1. LiBC2O6 (I-42d): HSE06 formation energy per atom -1.7 eV/atom
2. ThUIr2Ge4 (Immm): PBE largest atomic magnetic moment 2.24 Bohr magnetons, volume magnetization μ0M 0.00 T, absolute spin polarisation at the Fermi level 0.0 %, ferromagnetic stabilization energy relative to the lowest competing magnetic order -48 meV per magnetic atom
3. SbIBr2Cl6 (C2): HSE06 calculated electronic band gap 2.7 eV
4. Na3AlF6 (P21/c): PBE modulus of elasticity in shear 27 GPa, tensile modulus 68 GPa [observed: shear modulus = 27 GPa (polycrystal, 99.5% dense, resonance frequency and static compression), Young's modulus = 68 GPa (polycrystal, 99.5% dense, resonance frequency and static compression)]
5. ZnCo3Fe8O16 (P-4m2), transition: Curie: r2SCAN+U fit to orders MFA Curie temperature from a fit to different magnetic orderings 348 K, Weiss constant from a fit to ordered spin states -240 K, width of the magnon spectrum from mapping the energies of magnetic orders onto a spin model 98 meV, magnon stiffness by total-energy mapping analysis 73 meV Å²
6. CrTaF7 (C2/c): r2SCAN+U largest atomic magnetic moment 3.07 Bohr magnetons, volume magnetization μ0M 0.00 T, ferromagnetic stabilization energy relative to the lowest competing magnetic order -5 meV per magnetic atom
7. Sr2TeBr2 (P-3m1): r2SCAN+rVV10 volume per atom 35 A^3/atom
8. Tl2PdPtF6 (Fm-3m): PBE volume per atom 17 A^3/atom
9. TiFeAs (P4/nmm), no spin: r2SCAN+rVV10 calculated electronic band gap 0.0 eV
10. RbK2Br3 (I4/m): r2SCAN+rVV10 volume per atom 40 A^3/atom
11. (SBrF2)(BF4) (Cm), element: S, hole: whole: r2SCAN, with a whole hole position of the first maximum in the first derivative of the full-core-hole S K-edge XAS spectrum 2476.2 eV, full-core-hole first-peak position in S 1s XAS 2476.6 eV, σ_abs at the first S K-edge XAS peak (FCH) 1.149 Mb, position of the sulfur K-edge absorption maximum in the full core-hole (FCH) approximation 2476.6 eV
12. Mn2O3 (C2/c): r2SCAN+U+rVV10 calculated smallest direct band-gap energy Eg,dir 1.12 eV [observed: Mn2O3 (ζ, perovskite, P-1): band gap = 0.45 eV (direct)]